Formula & Space group & measured & Functional & r2SCAN-calculated K_Reuss at 300 K [GPa] \\
\hline
scandium aluminate (ScAlO3) & Pbcn & ScAlO3 (GdFeO3-type perovskite, Pnma): bulk modulus 218 GPa (isothermal, from high-pressure compression) & r2SCAN, Reuss's bound at 300 K & 144.9 \\
tricopper silicide (Cu3Si) & P63/mmc & - & r2SCAN, Reuss's bound at 300 K & 151.3 \\
orthorhombic barium cerate & Pnma & - & r2SCAN, Reuss's bound at 300 K & 115.2 \\
Mg4P6N12Te & I-43m & - & r2SCAN, Reuss's bound at 300 K & 149.4 \\
PdAg & P63/mmc & - & r2SCAN, Reuss's bound at 300 K & 131.3 \\
MnIr2Se4 & Fd-3m & - & r2SCAN, Reuss's bound at 300 K & 92.0 \\
NaSrMg & P3m1 & - & r2SCAN, Reuss's bound at 300 K & 14.8 \\
AlB2-type CrB2 & P6/mmm & bulk modulus 240.2 GPa (single crystal, 300 K, rectangular parallelepiped resonance) & r2SCAN, Reuss's bound at 300 K & 211.4 \\